{"compound": "Au2HfYGe2", "space_group": "P-3m1, no. 164", "method": "DFT-PBEsol", "D_calc [g/cm^3]": 11.58}
{"compound": "GaIr2Mg", "space_group": "P4/mmm, no. 123", "method": "DFT-PBEsol", "D_calc [g/cm^3]": 14.24, "average nearest-neighbor distance [angstrom]": 2.627, "length of lattice vector a [angstrom]": 4.280, "c [angstrom]": 3.046, "average distance from the Ir site to its 12 nearest neighbors [angstrom]": 2.760}
{"compound": "MgGe2", "space_group": "R-3m", "method": "DFT-r2SCAN", "D_calc [g/cm^3]": 4.548, "average nearest-neighbor distance [angstrom]": 2.648, "length of lattice vector a [angstrom]": 3.916, "c [angstrom]": 13.99, "average distance from the Ge site to its 3 nearest neighbors [angstrom]": 2.542}
{"compound": "BaAu2Al3", "space_group": "P6/mmm", "method": "DFT-r2SCAN", "D_calc [g/cm^3]": 7.995, "average nearest-neighbor distance [angstrom]": 2.835, "length of lattice vector a [angstrom]": 5.863, "c [angstrom]": 4.271, "average distance from the Au site to its 6 nearest neighbors [angstrom]": 2.725}
{"compound": "MgBa2Sb2", "space_group": "P-3m1, no. 164", "method": "DFT-PBEsol", "D_calc [g/cm^3]": 4.763, "average nearest-neighbor distance [angstrom]": 3.313, "length of lattice vector a [angstrom]": 5.530, "c [angstrom]": 7.143, "average distance from the Mg site to its 12 nearest neighbors [angstrom]": 3.642}
{"compound": "Ag2CdGeS4", "space_group": "I-42m", "method": "DFT-r2SCAN", "D_calc [g/cm^3]": 4.771, "average nearest-neighbor distance [angstrom]": 2.354, "length of lattice vector a [angstrom]": 5.609, "c [angstrom]": 11.71, "average distance from the Ge site to its 4 nearest neighbors [angstrom]": 2.236, "measured": "Ag2CdGeS4 (orthorhombic): density = 4.827 g/cm³ (calculated from X-ray cell)"}
{"compound": "NbMg4S5", "space_group": "I4/m, no. 87", "method": "DFT-r2SCAN", "D_calc [g/cm^3]": 3.367, "average nearest-neighbor distance [angstrom]": 2.538, "length of lattice vector a [angstrom]": 8.252, "c [angstrom]": 5.075, "average distance d_avg from S to the 6 nearest atoms [angstrom]": 2.586}
{"compound": "Sn3Pb", "space_group": "Pm-3m", "method": "DFT-PBEsol", "D_calc [g/cm^3]": 8.543, "average nearest-neighbor distance [angstrom]": 3.383, "length of lattice vector a [angstrom]": 4.784, "average distance d_avg from Pb to the 12 nearest atoms [angstrom]": 3.383, "average distance d_avg from Sn to the 12 nearest atoms [angstrom]": 3.383}
{"compound": "NiSb2", "space_group": "Pnnm", "method": "DFT-r2SCAN", "D_calc [g/cm^3]": 7.914, "average nearest-neighbor distance [angstrom]": 2.542, "length of lattice vector a [angstrom]": 5.185, "cell parameter along the b axis [angstrom]": 6.312, "c [angstrom]": 3.875, "average distance from the Sb site to its 4 nearest neighbors [angstrom]": 2.646, "measured": "density = 8 g/cm³ (nisbite, calculated from X-ray cell), a = 5.184, b = 6.318, c = 3.481 Å (diffraction, on the paper's own axes)"}
{"compound": "In6AuPt2Pd3", "space_group": "Immm, no. 71", "method": "DFT-PBEsol", "D_calc [g/cm^3]": 12.55, "average nearest-neighbor distance [angstrom]": 2.807, "length of lattice vector a [angstrom]": 4.614, "cell parameter along the b axis [angstrom]": 6.649, "c [angstrom]": 13.76, "average distance d_avg from Pt to the 8 nearest atoms [angstrom]": 2.816}
{"compound": "Mg3ZnS4", "space_group": "I-42m", "method": "DFT-r2SCAN", "D_calc [g/cm^3]": 2.527, "average nearest-neighbor distance [angstrom]": 2.388, "length of lattice vector a [angstrom]": 5.598, "c [angstrom]": 11.18, "average distance from the S site to its 4 nearest neighbors [angstrom]": 2.423}
{"compound": "AsNO", "space_group": "P32", "method": "DFT-r2SCAN", "D_calc [g/cm^3]": 4.425, "average nearest-neighbor distance [angstrom]": 1.731, "length of lattice vector a [angstrom]": 4.919, "c [angstrom]": 5.638, "average distance from the As site to its 4 nearest neighbors [angstrom]": 1.741}
{"compound": "Y2AlAg", "space_group": "Fm-3m", "method": "DFT-r2SCAN", "D_calc [g/cm^3]": 5.382, "average nearest-neighbor distance [angstrom]": 3.152, "length of lattice vector a [angstrom]": 7.280, "average distance from the Al site to its 8 nearest neighbors [angstrom]": 3.152}
{"compound": "Ta4ZrRh", "space_group": "P4/mmm", "method": "DFT-r2SCAN", "D_calc [g/cm^3]": 14.13, "average nearest-neighbor distance [angstrom]": 2.831, "length of lattice vector a [angstrom]": 3.269, "c [angstrom]": 10.09, "mean first-shell distance ⟨R⟩ for the Ta site [angstrom]": 2.991}
{"compound": "half-Heusler ZnLiSb", "method": "DFT-r2SCAN", "D_calc [g/cm^3]": 5.046, "average nearest-neighbor distance [angstrom]": 2.748, "length of lattice vector a [angstrom]": 6.345, "average distance from the Sb site to its 8 nearest neighbors [angstrom]": 2.748, "measured": "a = 6.23 Å (powder); ZnLiSb (GaGeLi type, P63mc): density = 5.222 g/cm³"}
{"compound": "Ru2MoW", "space_group": "Pmmm, no. 47", "method": "DFT-r2SCAN", "D_calc [g/cm^3]": 13.60, "average nearest-neighbor distance [angstrom]": 2.736, "length of lattice vector a [angstrom]": 2.780, "cell parameter along the b axis [angstrom]": 3.806, "c [angstrom]": 5.563, "average distance from the Ru site to its 12 nearest neighbors [angstrom]": 2.751}